## boron nitride (#187), +0.5% uniaxial strain along [0001]
DD-PBE0 results
calculated minimum vertical band gap: 6.692 eV
experiment: BN (hexagonal (layered), P63/mmc): smallest direct gap 6.42 eV (film, 300 K, photocurrent excitation spectroscopy)

## GaIn3TeSeS2 (Cm, monoclinic)
PET-OMat-S+D3(BJ) (machine-learned potential) results
E$_f$: -0.50 eV per atom